Computed values

Calculations on Ba1 Co1 F4 [Cmc2_1] with r2SCAN0 yield a formation energy from the elements of -3.59 eV per atom.
Calculations on La4Cu6MnS10 [P-1] with vdW-DF3-opt2 yield a magnetic moment per atom of 0.24 Bohr magnetons per atom.
With rev-vdW-DF2, we obtain for cesium manganese bromide [P6_3/mmc] (remark: in its own antiferromagnetic order) a magnetic moment per atom of 0.00 Bohr magnetons per atom.
Calculations on Ba3 O13 V4 [C2/c] with r2SCAN+D3 (remark: of the electrons alone, at long wavelengths) yield a refraction index of 1.83 and a birefringence magnitude of 0.0558.
With AM05, we obtain for tetragonal barium carbide [I4/mmm] a calculated Eg^dir of 2.23 eV.
Measurements on MnF2 (P42/mnm) find a Debye temperature of 402.7 K (rutile, 300 K, from elastic constants, Hill average of single-crystal constants, pulse ultrasonic). Calculations on rutile-type manganese(II) fluoride with PBE0 yield a T_Debye of 398 K.
Experimentally, BP (F-43m) has a refractive index of 3.34 (at 458 nm, 298 K, Brewster angle). Calculations on zinc-blende boron phosphide [F-43m] with revPBE+D3 (remark: of the electrons alone, at long wavelengths) yield a refraction index of 3.02 and a birefringence magnitude of 0.000.
With r2SCANh, we obtain for lutetium nickel borocarbide [I4/mmm] a formation energy from the elements of -0.54 eV per atom.
With HSE06+D3, we obtain for boron carbide [Cm] an electronic part of the relative permittivity (εel) of 6.50.
With rev-vdW-DF2, we obtain for barium manganite [P6_3mc] a formation energy from the elements of -2.51 eV per atom.
Experiment gives Ce1 Sn3 (Pm-3m) a bulk modulus of 54 GPa. Calculations on Ce1 Sn3 [Pm-3m] with vdW-DF2 yield an incompressibility of 40 GPa.
In the lab, Cs2 Hg1 Se8 Sn3 (P212121) shows a volume of 33.20 Å³/atom (293 K, diffraction). With r2SCAN+D3, we obtain for Cs2 Hg1 Se8 Sn3 [P2_12_12_1] an atomic volume of 33.7 Å3/atom.
As measured, BaZrS3 (Pnma) has a band gap of 1.73 eV (perovskite, direct, UV-Vis and photoluminescence). Calculations on perovskite BaZrS3 [Pnma] with hybrid DFT (HSE06) yield a calculated Eg^dir of 1.79 eV.
Experimentally, CdS (P63mc) has a shear modulus of 15 GPa (hexagonal, polycrystal, 293 K), a Young's modulus of 42 GPa, a Poisson's ratio of 0.38 (hexagonal, 293 K, polycrystal average from single-crystal data), a C11 of 90.7 GPa, a C12 of 53.2 GPa (hexagonal, single crystal, constant electric field) and a C13 of 46.2 GPa (hexagonal, single crystal, constant electric field). With LAK, we obtain for wurtzite cadmium sulfide an aggregate shear modulus of 17.8 GPa, a polycrystalline Young's modulus E of 48.4 GPa, a ν_iso of 0.360, an elastic tensor component C11 of 80.2 GPa, an elastic tensor component C12 of 47.3 GPa and an elastic tensor component C13 of 43.8 GPa.
In experiments on Ba3 Se9 Ta2 (P21/c), a = 7.358, b = 12.374, c = 17.593 Å (monoclinic Ba3TM2Se9 type, 273 K, single-crystal XRD, on the paper's own axes). Calculations on Ba3 Se9 Ta2 [P2_1/c] with DFT-PBEsol yield a unit-cell parameter a of 7.249 Å, a b of 12.330 Å, a unit-cell parameter c of 17.443 Å and an angle β between lattice vectors a and c of 97.31 degrees.
In the lab, SiS2 (Ibam) shows a cohesive energy of 4.21 eV per atom (heats of formation). Calculations on orthorhombic silicon disulfide [Ibam] (r2SCAN+rVV10 optimized structure) with RPA yield a cohesion energy of 4.09 eV per atom.